Simulation summary

Calculations on PdSe2O5 [C2/c, No. 15] (biaxial ε∥ = -2%, (010) plane) with DFT (LDA) yield a volume of 12.6 Å³ per atom. When unstrained PdSe2O5 (C2/c) is measured, the volume is 14.49 Å³/atom (193 K, diffraction).

Calculations on silver metaniobate [R3c, No. 161] with DFT (r2SCAN) yield a volume of 12.3 Å³ per atom. In experiments on AgNbO3 (Pbcm), the volume is 12.15 Å³/atom (292 K, diffraction).